Calculated properties

| Compound | Symmetry | Case | Functional | Remark | Result | experimental value |
|---|---|---|---|---|---|---|
| SrAgO2 | C2/m | - | r²SCAN | - | mean atomic volume 15.5 A^3/atom | - |
| Sr3Ga3Ge2TaO14 | P321 | neutral V_O defect (next to 1 Ga and 1 Ge), 46-atom supercell | HSE | - | calculated largest energy gap near the Fermi level 4.615 eV; calculated highest occupied to lowest unoccupied eigenvalue gap 4.615 eV | - |
| CaMg5ZnCu | Imm2 | - | LDA | - | DOS within ~0.4 eV of EF 0.453 states/eV per atom | - |
| InAl2P3 | Cc | (010) surface, 11.9 Å film | N12 | - | electron affinity χ 3.85 eV | - |
| Ag2HgSiSe2Te2 | Aem2 | - | GGA-PBEsol | - | mean atomic volume 27.9 A^3/atom | - |
| Ba2AgO6I | R-3 | neutral V_Ba defect, 40-atom supercell | r²SCAN | doubtful: the moment doesn't fit the electron count, so bands are partly filled on this k-mesh | M_tot per cell 0.741 μ_B; maximum local spin moment 0.086 μ_B | - |
| SrSn2Te3 | P-3m1 | (11-20) surface, 9.0 Å film | PET-OMat-S (machine-learned potential) | - | surface energy γ 0.25 J/m2 | - |
| Zr6NbRh5 | C2/m | Ti_Zr defect (next to 2 Nb and 6 Rh), on 1 of 12 sublattice sites | HSE | doubtful: it includes the strain energy of another functional's geometry | substitution energy 0.09 eV | - |
| Hf2ZrRhAu2Al3 | Amm2 | Sc_Zr defect, on 1 of 4 sublattice sites | rMS-RPBEl | - | DOS within ~0.4 eV of EF 0.543 states/eV per atom | - |
| Nb4W3(010) surface | Cm | 8.0 Å slab | GGA-PBEsol | - | work function 3.97 eV | - |
| CoPtNi6 | P4/mmm | neutral V_Pt defect, 32-atom supercell | SOGGA | - | DOS within ~0.4 eV of EF 1.406 states/eV per atom; spin polarization around the Fermi energy -63.62 %; M_tot per cell 23.82 μ_B; maximum local spin moment 1.852 μ_B | - |
| NaZrS2 | R-3m | (11-20) surface, 7.2 Å film | r²SCAN+SOC | - | DOS within ~0.2 eV of EF 0.354 states/eV per atom | - |
| LaYAgCu | P4mm | - | r²SCAN+SOC | - | DOS within ~0.2 eV of EF 0.782 states/eV per atom | - |
| WIr2Co | Amm2 | neutral Co_Ir defect (site 2 of 3), 32-atom supercell | GGA-PBEsol | - | DOS within ~0.4 eV of EF 0.691 states/eV per atom; spin polarization around the Fermi energy 0.95 %; M_tot per cell 4.21 μ_B; maximum local spin moment 0.540 μ_B | - |
| ScIrNiIn | F-43m | neutral Ni vacancy, 32-atom cell | rMS-RPBEl | - | DOS within ~0.4 eV of EF 0.555 states/eV per atom | - |
| Hf4GaAsN2 | P-6m2 | (11-20) surface, 6.6 Å film | GGA-PBEsol | - | work function 3.50 eV | - |
| VCoSi | Pnma | - | LDA | doubtful: it includes the strain energy of another functional's geometry | ΔHf -0.67 eV/atom | - |
| Rb2NiBr5(100) surface | I4mm | 11.1 Å slab | r²SCAN | - | magnetic moment 0.12 Bohr magnetons per atom | - |
| trigonal BaSi2 | P-3m1 | - | HSE12s | - | DOS within ~0.4 eV of EF 0.233 states/eV per atom | - |
| ZrVCuAgGa4 | Pmm2 | - | r²SCAN+D3(BJ)-ATM | doubtful: the cells may be in different spin or electronic states, so their differences needn't come from the stated change | DOS within ~0.4 eV of EF 0.579 states/eV per atom | - |
| MnPdO4 | - | two-dimensional (2D) nanosheet | HSE | - | calculated largest energy gap near the Fermi level 3.213 eV; calculated highest occupied to lowest unoccupied eigenvalue gap 3.213 eV; maximum local spin moment 2.825 μ_B | - |
| DyCu2Si2 | I4/mmm | - | HSE | - | DOS within ~0.2 eV of EF 0.879 states/eV per atom; spin polarization around the Fermi energy -75.47 %; maximum local spin moment 4.750 μ_B | ordered moment = 8.2 μB (for Dy, neutron powder diffraction) |
| FrHPo | Amm2 | - | GGA-PBEsol | without LO-TO splitting | highest optical phonon frequency at Γ 3972 cm⁻¹ | - |
| LiInW2O8 | C2/c | - | HSE | - | cell parameter a 9.621 Å; b 11.74 Å; unit-cell parameter c 4.937 Å | a = 9.581, b = 11.591, c = 4.957 Å (293 K, powder X-ray diffraction, on the paper's own axes) |
| PbBAsO5 | P3_1 | neutral B_i defect, 24-atom supercell | WC | - | M_tot per cell 1 μ_B; maximum local spin moment 0.214 μ_B | - |
| ZnN6 | C2 | C_N defect (site 6 of 8), 8.33% C doping | r²SCAN | - | M_tot per cell 1 μ_B; maximum local spin moment 0.351 μ_B | - |
| Au14CuGe | Amm2 | - | LDA | - | DOS within ~0.4 eV of EF 0.319 states/eV per atom | - |
| TiNb2Ru3 | P4/mmm | - | GGA-PBEsol | - | c33 339.1 GPa; c44 79.59 GPa; VRH Poisson's ratio 0.355; polycrystalline longitudinal elastic wave velocity vl 5.988 km/s; speed of sound (shear waves, polycrystal) 2.836 km/s; elastic Debye temperature θD 385.2 K | - |
| AuTlS2 | P4/mbm | (100) surface, 14.8 Å film | vdW-DF3-opt2 | - | work function 5.25 eV | - |
| ordered Zr0.75Ti0.25As | P3m1 | neutral V_Zr defect (site 3 of 3), 32-atom supercell | mBEEF | - | DOS within ~0.4 eV of EF 0.430 states/eV per atom | - |
| RuNi2Cu2 | R-3m | - | rMS-RPBEl | - | calculated bandgap energy 0.00 eV | - |
| Y4AgSeS2 | P2/m | Cl_S defect (site 2 of 2), on 1 of 8 sublattice sites | GGA-PBEsol | - | substitution energy 1.66 eV | - |